Computed values

r2SCAN predicts that Mo on the W site (site 2 of 2) in WIrRh₂ in Amm2, no. 38 (site fraction 1/8) has a lattice constant a of 4.361 Å, a b of 5.484 Å, a unit-cell parameter c of 9.478 Å, a ⟨d⟩ from the doped site to its 12 NNs of 2.716 Å and a volume change per atom of -0.038 %.

r2SCAN+D3(BJ) predicts that LiYB₄H₁₆ in P4̄2m, no. 111 has a lattice constant a of 6.090 Å and a unit-cell parameter c of 5.452 Å.

r2SCAN gives Cd on the Ag site in AgHg₂TlS₄ in I4̄2m, no. 121 (site fraction 1/4) a lattice constant a of 5.948 Å, a unit-cell parameter c of 11.86 Å, a ⟨d⟩ from the doped site to its 4 NNs of 2.562 Å and a volume change per atom of 1.325 %.

r2SCAN predicts that Nb substituting for Cr in Ta2CrC3 in P-3m1 (1 in 8) has a lattice constant a of 3.133 Å, a unit-cell parameter c of 14.99 Å, a ⟨d⟩ from the doped site to its 6 NNs of 2.207 Å and a volume change per atom of 1.016 %.

r2SCAN predicts that In on the Ag site in Ni₃AgCu₄ in Pmm2, no. 25 (site fraction 1/4) has a lattice constant a of 2.590 Å, a b of 7.105 Å, a unit-cell parameter c of 5.160 Å, a ⟨d⟩ from the doped site to its 12 NNs of 2.636 Å and a volume change per atom of 0.702 %.

r2SCAN predicts that Au on the Pt site (site 1 of 2) in Pt₄Cu₃ in R3, no. 146 (site fraction 1/16) has a lattice constant a of 7.142 Å, a unit-cell parameter c of 6.613 Å, a ⟨d⟩ from the doped site to its 12 NNs of 2.728 Å and a volume change per atom of 0.539 %.

r2SCAN predicts that Ga₂Sn₂Bi in I4/mmm, no. 139 has a lattice constant a of 3.922 Å, a unit-cell parameter c of 16.32 Å, a density ρ of 7.749 g/cm³, a nearest-neighbor distance averaged over all atoms of 2.958 Å and a separation of the closest pair of atoms of 2.773 Å.

r2SCAN predicts that B substituting for Ga (site 1 of 3) in In4Ga3P6As in R3m (1 in 9) has a lattice constant a of 4.025 Å, a unit-cell parameter c of 69.58 Å, a ⟨d⟩ from the doped site to its 4 NNs of 2.138 Å and a volume change per atom of -2.020 %.

PBEsol gives Ni on the Co site (8-fold site) in FeCo₃Al₂ in P4/mmm, no. 123 (site fraction 1/12) a lattice constant a of 2.831 Å, a unit-cell parameter c of 8.437 Å, a ⟨d⟩ from the doped site to its 8 NNs of 2.467 Å and a volume change per atom of 0.420 %.

HSE06 predicts that K₂AuCoO₄ in Pm, no. 6 has a lattice constant a of 5.718 Å, a b of 4.435 Å and a unit-cell parameter c of 11.86 Å.

r2SCAN predicts that Ge on the Si site (3-fold site) in LaPtSi₂ in C2/c, no. 15 (site fraction 1/16) has a lattice constant a of 4.362 Å, a b of 16.97 Å, a unit-cell parameter c of 4.274 Å, a ⟨d⟩ from the doped site to its 3 NNs of 2.526 Å and a volume change per atom of 0.419 %.

r2SCAN gives Zn on the Al site (2-fold site) in BaNi₂Al₉ in P6/mmm, no. 191 (site fraction 1/18) a lattice constant a of 7.896 Å, a unit-cell parameter c of 3.954 Å, a ⟨d⟩ from the doped site to its 2 NNs of 2.314 Å and a volume change per atom of -0.268 %.

r2SCAN predicts that ordered Hf₀.₆₂₅Zr₀.₃₇₅C in P3m1, no. 156 has a lattice constant a of 3.333 Å and a unit-cell parameter c of 21.06 Å.

r2SCAN predicts that Cr on the Be site in zinc-blende BeSe (site fraction 1/27) has a lattice constant a of 5.194 Å, a ⟨d⟩ from the doped site to its 4 NNs of 2.440 Å and a volume change per atom of 1.513 %.

r2SCAN gives TiNb₂ in Cmcm, no. 63 a lattice constant a of 3.337 Å, a b of 13.11 Å, a unit-cell parameter c of 4.832 Å, a density ρ of 7.341 g/cm³, a nearest-neighbor distance averaged over all atoms of 2.714 Å and a separation of the closest pair of atoms of 2.693 Å.

r2SCAN predicts that Al substituting for Ga in Sr2RuGa in R3m (25% Al) has a lattice constant a of 4.284 Å, a unit-cell parameter c of 24.95 Å, a ⟨d⟩ from the doped site to its 3 NNs of 2.455 Å and a volume change per atom of 0.096 %.

r2SCAN+rVV10 predicts that Sn on the Bi site (site 2 of 2) in GeBi₄Se₇ in P3̄m1, no. 164 (site fraction 1/12) has a lattice constant a of 4.108 Å, a unit-cell parameter c of 22.78 Å, a ⟨d⟩ from the doped site to its 6 NNs of 2.889 Å and a volume change per atom of -0.660 %.

r2SCAN predicts that Cu₈Si in I4/mmm, no. 139 has a lattice constant a of 7.537 Å, a unit-cell parameter c of 3.649 Å, a density ρ of 8.595 g/cm³, a nearest-neighbor distance averaged over all atoms of 2.496 Å and a separation of the closest pair of atoms of 2.487 Å.

r2SCAN predicts that ZrCu₂Zn₁₀ in P1̄, no. 2 has a lattice constant a of 4.970 Å, a b of 6.557 Å and a unit-cell parameter c of 6.570 Å.

PBEsol gives Sn on the Ga site (14-fold site) in CrCo₄Ga₃ in P4/mmm, no. 123 (8.33% Sn doping) a lattice constant a of 2.853 Å, a unit-cell parameter c of 11.40 Å, a ⟨d⟩ from the doped site to its 14 NNs of 2.687 Å and a volume change per atom of 1.851 %.

PBEsol predicts that Ti₆Co₅Ir in Immm, no. 71 has a lattice constant a of 4.207 Å, a b of 5.935 Å, a unit-cell parameter c of 12.60 Å, a density ρ of 8.169 g/cm³, a nearest-neighbor distance averaged over all atoms of 2.548 Å and an average bond length from Ti to its 14 closest atoms of 2.744 Å.

r2SCAN+rVV10 gives Ge on the Pt site in PtTe in R3̄m, no. 166 (site fraction 1/14) a lattice constant a of 3.975 Å, a unit-cell parameter c of 20.13 Å, a ⟨d⟩ from the doped site to its 6 NNs of 2.713 Å and a volume change per atom of 0.090 %.

r2SCAN predicts that Zr₃Ir₂RhAl₃ in P6̄2m, no. 189 has a lattice constant a of 7.068 Å, a unit-cell parameter c of 3.593 Å, a density ρ of 8.995 g/cm³, a nearest-neighbor distance averaged over all atoms of 2.652 Å and a separation of the closest pair of atoms of 2.530 Å.

PBEsol gives CaAl₂O₄ in P2₁/m, no. 11 a lattice constant a of 5.559 Å, a b of 3.770 Å and a unit-cell parameter c of 7.033 Å. Experiment gives CaAl2O4 (P21/m) a = 5.556, b = 3.763, c = 7.056 Å (on the paper's own axes).